First-principles data

Task: estimate the GGA-PBE result for TiHfSrBaO₆ (Pmmm, no. 47).
Answer: m_e* 0.67 m0

Task: estimate the r²SCAN result for TiTaNbMo3 (Cmm2) (+0.75% shear strain between [001] and [010]).
Answer: average DOS within approximately ±0.2 eV of the Fermi level 0.920 states/eV per atom, energy relative to the unstrained structure 0.239 meV atom⁻¹ and τ 0.623 GPa

Q: What does GGA-PBEsol give for Ni₃PtIr₃Fe (P4̄m2, no. 115)?
A: The net magnetic moment μ is 0.38 μ_B/atom.

Q: What does PET-OMAD-S (machine-learned potential) give for In5Ga3P3Sb5 (Pm) (remark: without LO-TO splitting)?
A: The highest Γ-point phonon frequency is 310 cm-1.

Q: What does GGA-PBEsol give for Sr2ZrTiO6 (I4/m)?
A: The calculated band gap is 2.67 eV.

Task: estimate the DFT-LDA result for wurtzite SiGe (P6₃mc, no. 186) (-3.6% strain along [0001], no Poisson relaxation).
Answer: calculated band gap 0.19 eV
Measurements on Si0.5Ge0.5 (alloy, amorphous) find an optical gap of 1.43 eV (film, hydrogenated a-Si,Ge:H, about 50 at.% Ge, magnetron sputtered, Tauc plot).

Task: estimate the rev-vdW-DF2 result for SbI₃ (antimony(III) iodide) (P6₃, no. 173) (ε_[112̄0] = -2.4%, uniaxial).
Answer: mean atomic volume 40.6 Å³/atom
Experiment gives unstrained SbI3 (R-3) a volume of 42.20 Å³/atom (diffraction).

Q: What does GGA-PBE give for Ti₂SiGe (Pmmm, no. 47)?
A: The formation energy is -0.48 eV/atom.

Q: What does r²SCAN give for Sn₄Cu₃Au₄Pd (C2/m, no. 12) (ε_[001] = -3.6%, uniaxial)?
A: The longest Cu–X distance (X = first-shell neighbor) is 2.934 Å and the mean strain normal to the load axis is 1.139 %.

Task: estimate the EAM (force field) result for Ni₂Ta (I4/mmm, no. 139) (biaxial ε_∥ = +1.5%, (100) plane).
Answer: lowest optical phonon frequency at Γ (imaginary shown as negative) 161.8 cm-1

Task: estimate the DFT-LDA result for In₂PSb (P3m1, no. 156) (+1.5% strain along [0001], no Poisson relaxation).
Answer: energy relative to the unstrained structure 2.235 meV atom⁻¹ and uniaxial stress (tension positive) 1.618 GPa

Task: estimate the r²SCAN result for LaKSiS₄ (P2₁/m, no. 11) (biaxial ε_∥ = +1.2%, (001) plane).
Answer: m_e* 1.57 m0

Q: What does GGA-PBE give for Fe₄NaSb₁₂ (Im3̄, no. 204) (biaxial ε_∥ = +1.5%, (001) plane)?
A: The net magnetic moment μ is 0.18 μ_B/atom.

Task: estimate the GGA-PBE result for AlIn₇P₂As₆ (Pm, no. 6) (pressure: 4 GPa).
Answer: longest In–X distance (X = first-shell neighbor) 2.630 Å and relative volume change -6.391 %

Task: estimate the GFN1-xTB (tight binding) result for MoWSSe₃ (P3m1, no. 156) (biaxial ε_∥ = -1.5%, (0001) plane).
Answer: direction-averaged hole mass m_h (harmonic mean) 0.846 m0, energy relative to the unstrained structure 4.956 meV atom⁻¹ and avg. in-plane stress (+ = tension) -2.900 GPa

Task: estimate the GGA-PBE result for lanarkite (Pb₂SO₅) (+2% (001) biaxial strain, out-of-plane dimension fixed).
Answer: energy relative to the unstrained structure 2.947 meV atom⁻¹ and avg. in-plane stress (+ = tension) 1.485 GPa

Task: estimate the PBE+D3(BJ) result for TeSe₁₁ (C2, no. 5) (biaxial ε_∥ = +1.2%, (001) plane).
Answer: energy relative to the unstrained structure 0.563 meV atom⁻¹ and avg. in-plane stress (+ = tension) 0.345 GPa

Task: estimate the GGA-PBE result for Ga₅P₄As (R3m, no. 160).
Answer: lattice parameter along the a axis 3.927 Å, c-axis length 48.09 Å, density 4.246 g/cm³ and average nearest-neighbour interatomic distance 2.391 Å

Task: estimate the r²SCAN+D3(BJ)-ATM result for delta′-Al₃Li ([001], [110] shear strain component = +2.25%).
Answer: average DOS within approximately ±0.2 eV of the Fermi level 0.291 states/eV per atom, average band velocity magnitude at E_F 12.42 10⁵ m/s, energy relative to the unstrained structure 1.304 meV atom⁻¹ and τ 1.329 GPa

Q: What does PBEsol0 give for TiO2 (P3221)?
A: The calculated band gap is 5.78 eV.
Experimentally, TiO2 (phase not stated) has a band gap of 3.0 eV (bulk).

Q: What does r²SCAN+D3(BJ) give for Sn₃S₄Se₂ (Cm, no. 8) (biaxial ε_∥ = -2.25%, (001) plane)?
A: The mean atomic volume is 23.4 Å³/atom.

Q: What does rev-vdW-DF2 give for GaInSe₂ (R3m, no. 160) (ε_[11̄00] = +1.5%, uniaxial) (remark: without LO-TO splitting)?
A: The highest Γ-point phonon frequency is 254 cm-1.

Task: estimate the GGA-PBE result for LaSc₃ (Fm3̄m, no. 225).
Answer: mean atomic volume 27.6 Å³/atom

Task: estimate the GGA-PBEsol result for Te₂MoO₉ (P3̄m1, no. 164).
Answer: m_e* 0.23 m0

Q: What does rVV10 give for ZrHfSe₂Te₂ (P2/m, no. 10) (ε_[001] = -2.4%, uniaxial)?
A: The mean atomic volume is 28.5 Å³/atom.

Task: estimate the r²SCAN result for Ti₃ZrSi₄ (Cmc2₁, no. 36) (biaxial ε_∥ = -3%, (100) plane).
Answer: mean atomic volume 14.9 Å³/atom

Task: estimate the optB88-vdW result for GaAlBN3 (P3m1) (remark: doubtful: it includes the strain energy of another functional's geometry).
Answer: formation energy -1.06 eV/atom

Task: estimate the GGA-PBE result for MgSb₂ (Amm2, no. 38).
Answer: average DOS within approximately ±0.4 eV of the Fermi level 0.456 states/eV per atom

Q: What does GGA-PBE give for BiNa₃Se₃ (P2₁3, no. 198)?
A: The lattice parameter along the a axis is 9.040 Å, the density is 4.629 g/cm³, the average nearest-neighbour interatomic distance is 2.866 Å, the minimum first-shell coordination distance d_min of Se is 2.730 Å and the longest Se–X distance (X = first-shell neighbor) is 2.730 Å.

Task: estimate the PBE+D3(BJ) result for Pt₃S₂Se₄ (P3̄m1, no. 164) (ε_[112̄0] = -1.5%, uniaxial).
Answer: energy relative to the unstrained structure 1.855 meV atom⁻¹ and uniaxial stress (tension positive) -2.094 GPa

Q: What does SCAN give for TaSiC₂ (P6₃mc, no. 186) (remark: doubtful: it includes the strain energy of another functional's geometry)?
A: The formation energy is 0.04 eV/atom.

Q: What does GFN1-xTB (tight binding) give for Al₄GaAs₄Sb (R3m, no. 160) (biaxial ε_∥ = -2.4%, (0001) plane)?
A: The energy relative to the unstrained structure is 10.53 meV atom⁻¹ and the avg. in-plane stress (+ = tension) is -3.225 GPa.